monoclinic CoMgBaN₂ (C2/m, monoclinic); Boltzmann equation in r²SCAN; proportion of the phonon thermal conductivity due to interband tunnelling at room temperature in r2SCAN 2.96 %; r2SCAN average phonon linewidth-to-frequency ratio at room temperature 2.4 %
CdTiO3 (Pna21); Boltzmann equation in r²SCAN; proportion of the phonon thermal conductivity due to interband tunnelling at room temperature in r2SCAN 30.75 %; lattice thermal conductivity anisotropy ratio κ_max/κ_min at room temperature (BTE, r2SCAN) 1.28; smallest eigenvalue of the κL tensor at room temperature (r2SCAN-BTE) 2.87 W m-1 K-1; r2SCAN average phonon linewidth-to-frequency ratio at room temperature 4.9 %; Tr(κL)/3 at room temperature from DFT (r2SCAN) and the Boltzmann transport equation 3.33 W m-1 K-1
BaCuSiTe3 (Pc); Boltzmann equation in r²SCAN; proportion of the phonon thermal conductivity due to interband tunnelling at room temperature in r2SCAN 39.41 %; lattice thermal conductivity anisotropy ratio κ_max/κ_min at room temperature (BTE, r2SCAN) 1.13; smallest eigenvalue of the κL tensor at room temperature (r2SCAN-BTE) 0.32 W m-1 K-1; r2SCAN average phonon linewidth-to-frequency ratio at room temperature 6.1 %; Tr(κL)/3 at room temperature from DFT (r2SCAN) and the Boltzmann transport equation 0.34 W m-1 K-1
monoclinic CoCaBaN₂ (C2/m, monoclinic); Boltzmann equation in r²SCAN; proportion of the phonon thermal conductivity due to interband tunnelling at room temperature in r2SCAN 2.77 %; r2SCAN average phonon linewidth-to-frequency ratio at room temperature 2.3 %
monoclinic SrCaO₄ (C2, monoclinic); Boltzmann equation in r²SCAN; proportion of the phonon thermal conductivity due to interband tunnelling at room temperature in r2SCAN 3.65 %; lattice thermal conductivity anisotropy ratio κ_max/κ_min at room temperature (BTE, r2SCAN) 1.22; smallest eigenvalue of the κL tensor at room temperature (r2SCAN-BTE) 4.94 W m-1 K-1; r2SCAN average phonon linewidth-to-frequency ratio at room temperature 2.0 %; Tr(κL)/3 at room temperature from DFT (r2SCAN) and the Boltzmann transport equation 5.50 W m-1 K-1
Li8GeO6 (P63cm); Boltzmann equation in r²SCAN; proportion of the phonon thermal conductivity due to interband tunnelling at room temperature in r2SCAN 10.7 %; lattice thermal conductivity anisotropy ratio κ_max/κ_min at room temperature (BTE, r2SCAN) 1.06; smallest eigenvalue of the κL tensor at room temperature (r2SCAN-BTE) 7.24 W m-1 K-1; r2SCAN average phonon linewidth-to-frequency ratio at room temperature 2.4 %; Tr(κL)/3 at room temperature from DFT (r2SCAN) and the Boltzmann transport equation 7.51 W m-1 K-1
Ruddlesden–Popper Sn₂Ba₃O₇; Boltzmann equation in r²SCAN; proportion of the phonon thermal conductivity due to interband tunnelling at room temperature in r2SCAN 5.46 %; lattice thermal conductivity anisotropy ratio κ_max/κ_min at room temperature (BTE, r2SCAN) 1.87; smallest eigenvalue of the κL tensor at room temperature (r2SCAN-BTE) 3.34 W m-1 K-1; r2SCAN average phonon linewidth-to-frequency ratio at room temperature 2.3 %; Tr(κL)/3 at room temperature from DFT (r2SCAN) and the Boltzmann transport equation 5.28 W m-1 K-1
Sr3SbBO3 (P63/mmc); Boltzmann equation in r²SCAN; proportion of the phonon thermal conductivity due to interband tunnelling at room temperature in r2SCAN 4.90 %; lattice thermal conductivity anisotropy ratio κ_max/κ_min at room temperature (BTE, r2SCAN) 1.03; smallest eigenvalue of the κL tensor at room temperature (r2SCAN-BTE) 2.88 W m-1 K-1; r2SCAN average phonon linewidth-to-frequency ratio at room temperature 2.1 %; Tr(κL)/3 at room temperature from DFT (r2SCAN) and the Boltzmann transport equation 2.95 W m-1 K-1
Ba4InTaO8 (Cmmm); Boltzmann equation in r²SCAN; proportion of the phonon thermal conductivity due to interband tunnelling at room temperature in r2SCAN 11.3 %; lattice thermal conductivity anisotropy ratio κ_max/κ_min at room temperature (BTE, r2SCAN) 1.35; smallest eigenvalue of the κL tensor at room temperature (r2SCAN-BTE) 2.65 W m-1 K-1; r2SCAN average phonon linewidth-to-frequency ratio at room temperature 3.3 %; Tr(κL)/3 at room temperature from DFT (r2SCAN) and the Boltzmann transport equation 3.22 W m-1 K-1
orthorhombic barium yttrium oxide (BaY₂O₄) (Pnma, orthorhombic); Boltzmann equation in r²SCAN; proportion of the phonon thermal conductivity due to interband tunnelling at room temperature in r2SCAN 7.13 %; lattice thermal conductivity anisotropy ratio κ_max/κ_min at room temperature (BTE, r2SCAN) 2.55; smallest eigenvalue of the κL tensor at room temperature (r2SCAN-BTE) 3.39 W m-1 K-1; r2SCAN average phonon linewidth-to-frequency ratio at room temperature 2.1 %; Tr(κL)/3 at room temperature from DFT (r2SCAN) and the Boltzmann transport equation 5.34 W m-1 K-1; vs expt.: thermal conductivity = 3.1 W/(m K) (orthorhombic, 298 K)
wolframite-type scandium orthoniobate; Boltzmann equation in r²SCAN; proportion of the phonon thermal conductivity due to interband tunnelling at room temperature in r2SCAN 6.04 %; lattice thermal conductivity anisotropy ratio κ_max/κ_min at room temperature (BTE, r2SCAN) 1.83; smallest eigenvalue of the κL tensor at room temperature (r2SCAN-BTE) 5.71 W m-1 K-1; r2SCAN average phonon linewidth-to-frequency ratio at room temperature 1.9 %; Tr(κL)/3 at room temperature from DFT (r2SCAN) and the Boltzmann transport equation 8.33 W m-1 K-1
rhombohedral WMn₃O₆ (R-3, rhombohedral); Boltzmann equation in r²SCAN; proportion of the phonon thermal conductivity due to interband tunnelling at room temperature in r2SCAN 37.11 %; r2SCAN average phonon linewidth-to-frequency ratio at room temperature 6.9 %
Sc2TeS2 (Immm); Boltzmann equation in r²SCAN; proportion of the phonon thermal conductivity due to interband tunnelling at room temperature in r2SCAN 2.55 %; lattice thermal conductivity anisotropy ratio κ_max/κ_min at room temperature (BTE, r2SCAN) 1.71; smallest eigenvalue of the κL tensor at room temperature (r2SCAN-BTE) 4.41 W m-1 K-1; r2SCAN average phonon linewidth-to-frequency ratio at room temperature 2.9 %; Tr(κL)/3 at room temperature from DFT (r2SCAN) and the Boltzmann transport equation 6.15 W m-1 K-1
monoclinic ZnCu₂GeTeS₃ (Cm, monoclinic); Boltzmann equation in r²SCAN; proportion of the phonon thermal conductivity due to interband tunnelling at room temperature in r2SCAN 1.74 %; lattice thermal conductivity anisotropy ratio κ_max/κ_min at room temperature (BTE, r2SCAN) 1.24; smallest eigenvalue of the κL tensor at room temperature (r2SCAN-BTE) 6.05 W m-1 K-1; r2SCAN average phonon linewidth-to-frequency ratio at room temperature 2.7 %; Tr(κL)/3 at room temperature from DFT (r2SCAN) and the Boltzmann transport equation 6.69 W m-1 K-1
hexagonal BaLiP (P6₃/mmc, hexagonal); Boltzmann equation in r²SCAN; proportion of the phonon thermal conductivity due to interband tunnelling at room temperature in r2SCAN 2.30 %; lattice thermal conductivity anisotropy ratio κ_max/κ_min at room temperature (BTE, r2SCAN) 1.10; smallest eigenvalue of the κL tensor at room temperature (r2SCAN-BTE) 2.86 W m-1 K-1; r2SCAN average phonon linewidth-to-frequency ratio at room temperature 2.5 %; Tr(κL)/3 at room temperature from DFT (r2SCAN) and the Boltzmann transport equation 3.05 W m-1 K-1
ScAl3N4 (Cm); Boltzmann equation in r²SCAN; proportion of the phonon thermal conductivity due to interband tunnelling at room temperature in r2SCAN 0.15 %; lattice thermal conductivity anisotropy ratio κ_max/κ_min at room temperature (BTE, r2SCAN) 1.54; smallest eigenvalue of the κL tensor at room temperature (r2SCAN-BTE) 70.09 W m-1 K-1; r2SCAN average phonon linewidth-to-frequency ratio at room temperature 0.3 %; Tr(κL)/3 at room temperature from DFT (r2SCAN) and the Boltzmann transport equation 84.65 W m-1 K-1
Sc2Si2O7 (P21/c); Boltzmann equation in r²SCAN; proportion of the phonon thermal conductivity due to interband tunnelling at room temperature in r2SCAN 6.21 %; lattice thermal conductivity anisotropy ratio κ_max/κ_min at room temperature (BTE, r2SCAN) 1.18; smallest eigenvalue of the κL tensor at room temperature (r2SCAN-BTE) 7.50 W m-1 K-1; r2SCAN average phonon linewidth-to-frequency ratio at room temperature 1.6 %; Tr(κL)/3 at room temperature from DFT (r2SCAN) and the Boltzmann transport equation 7.97 W m-1 K-1; vs expt.: Sc2Si2O7 (C2/m): thermal conductivity = 9.3 W/(m K) (polycrystal, 295 K, steady-state thermoreflectance)
orthorhombic Dy₂BaO₄ (Pnma, orthorhombic); Boltzmann equation in r²SCAN; proportion of the phonon thermal conductivity due to interband tunnelling at room temperature in r2SCAN 6.76 %; lattice thermal conductivity anisotropy ratio κ_max/κ_min at room temperature (BTE, r2SCAN) 2.37; smallest eigenvalue of the κL tensor at room temperature (r2SCAN-BTE) 3.87 W m-1 K-1; r2SCAN average phonon linewidth-to-frequency ratio at room temperature 2.3 %; Tr(κL)/3 at room temperature from DFT (r2SCAN) and the Boltzmann transport equation 5.79 W m-1 K-1
orthorhombic ZnCd₃O₄ (Pmn2₁, orthorhombic); Boltzmann equation in r²SCAN; proportion of the phonon thermal conductivity due to interband tunnelling at room temperature in r2SCAN 3.32 %; lattice thermal conductivity anisotropy ratio κ_max/κ_min at room temperature (BTE, r2SCAN) 1.45; smallest eigenvalue of the κL tensor at room temperature (r2SCAN-BTE) 5.68 W m-1 K-1; r2SCAN average phonon linewidth-to-frequency ratio at room temperature 1.3 %; Tr(κL)/3 at room temperature from DFT (r2SCAN) and the Boltzmann transport equation 6.80 W m-1 K-1
wolframite-type magnesium wolframate; Boltzmann equation in r²SCAN; proportion of the phonon thermal conductivity due to interband tunnelling at room temperature in r2SCAN 4.54 %; lattice thermal conductivity anisotropy ratio κ_max/κ_min at room temperature (BTE, r2SCAN) 1.94; smallest eigenvalue of the κL tensor at room temperature (r2SCAN-BTE) 5.29 W m-1 K-1; r2SCAN average phonon linewidth-to-frequency ratio at room temperature 1.6 %; Tr(κL)/3 at room temperature from DFT (r2SCAN) and the Boltzmann transport equation 7.46 W m-1 K-1
monoclinic V₃Ca₂O₈ (C2/m, monoclinic); Boltzmann equation in r²SCAN; proportion of the phonon thermal conductivity due to interband tunnelling at room temperature in r2SCAN 13.33 %; r2SCAN average phonon linewidth-to-frequency ratio at room temperature 4.2 %
LaPoF (P63/mmc); Boltzmann equation in r²SCAN; proportion of the phonon thermal conductivity due to interband tunnelling at room temperature in r2SCAN 2.37 %; lattice thermal conductivity anisotropy ratio κ_max/κ_min at room temperature (BTE, r2SCAN) 1.15; smallest eigenvalue of the κL tensor at room temperature (r2SCAN-BTE) 2.91 W m-1 K-1; r2SCAN average phonon linewidth-to-frequency ratio at room temperature 2.0 %; Tr(κL)/3 at room temperature from DFT (r2SCAN) and the Boltzmann transport equation 3.05 W m-1 K-1
monoclinic CdCu₂SiTe₂S₂ (C2, monoclinic); Boltzmann equation in r²SCAN; proportion of the phonon thermal conductivity due to interband tunnelling at room temperature in r2SCAN 1.93 %; lattice thermal conductivity anisotropy ratio κ_max/κ_min at room temperature (BTE, r2SCAN) 1.13; smallest eigenvalue of the κL tensor at room temperature (r2SCAN-BTE) 3.47 W m-1 K-1; r2SCAN average phonon linewidth-to-frequency ratio at room temperature 2.8 %; Tr(κL)/3 at room temperature from DFT (r2SCAN) and the Boltzmann transport equation 3.75 W m-1 K-1
hexagonal Ba₃SbBO₃ (P6₃/mmc, hexagonal); Boltzmann equation in r²SCAN; proportion of the phonon thermal conductivity due to interband tunnelling at room temperature in r2SCAN 6.90 %; lattice thermal conductivity anisotropy ratio κ_max/κ_min at room temperature (BTE, r2SCAN) 1.14; smallest eigenvalue of the κL tensor at room temperature (r2SCAN-BTE) 1.67 W m-1 K-1; r2SCAN average phonon linewidth-to-frequency ratio at room temperature 3.3 %; Tr(κL)/3 at room temperature from DFT (r2SCAN) and the Boltzmann transport equation 1.83 W m-1 K-1